DFT results

At the r2SCAN level, GdAg₂Au in Pmmn shows an incompressibility of 89 GPa. According to r2SCAN+rVV10, wolframite-type MnMoO₄ in P2/c has an average volume per atom of 11.0 Å3/atom. In the lab, MnMoO4 (C2/m) shows a volume of 14.23 Å³/atom (diffraction). At the r2SCAN level, Li₂BeGeO₄ in I4̄ shows an incompressibility of 110 GPa. At the r2SCAN level, yavapaiite-type BaSn(PO₄)₂ shows an elongation of the Wulff shape of 1.13, a Wulff shape flatness of 1.3, a fraction of the Wulff shape covered by the predominant {hkl} family of 51 %, an average surface energy γ_avg of the Wulff particle of 0.79 J/m^2, an E_f of a 5 nm nanoparticle of -2.496 eV atom⁻¹ and an equilibrium crystal shape (ECS) sphericity Ψ of 0.872. According to r2SCAN+rVV10, Ga₂AlAsSe₃ in Cm has a G-modulus of 31 GPa and a Young's modulus of 77 GPa. At the r2SCAN level, YP3O9 in Cc shows a ΔEf of -2.72 eV atom⁻¹. According to r2SCAN, Nb₂BeGe in Amm2 has an average volume per atom of 14.8 Å3/atom. According to r2SCAN, Ca₂Rh₁₂Si₇ in P6̄ has a ρ of 8.14 g/cm3, an energy above the lowest-energy combination of other phases of -19 meV per atom, an E_coh of 5.79 eV atom⁻¹ and a D(EF) of 0.46 per eV per atom. According to r2SCAN, Gd₃(BO₃)₂(OH)₃ in Cc has a ρ of 6.30 g/cm3, an energy above the lowest-energy combination of other phases of 19 meV per atom and an E_coh of 6.13 eV atom⁻¹. According to r2SCAN+D4, HfTe3 in P21/m has a G-modulus of 18 GPa and a Young's modulus of 44 GPa. At the r2SCAN level, a (110) slab of Cd₂Ta₂O₇ in C2/m shows an E_surf of 0.83 J/m^2. At the r2SCAN level, Te in dilute solid solution in HfZr₄N₆ in Cmcm shows a ΔH_sol(Te on N site) of 3.80 eV, an enthalpy of solution of Te substituting for N at the solubility limit of 4.25 eV and a volume change per Te atom substituting for N of 25.7 Å³. At the r2SCAN+rVV10 level, Zn2SiSe4 in I-4 shows a magnetic moment per atom of 0.00 μB per atom. At the HSE06 level, perovskite CdHfO₃ shows a calculated electronic band gap of 4.06 eV. At the r2SCAN level, Ti15VN16 in Im-3m shows a G-modulus of 202 GPa and a Young's modulus of 493 GPa. At the r2SCAN level, a (211) slab of YVB₄ in Pbam shows an E_surf of 2.46 J/m^2.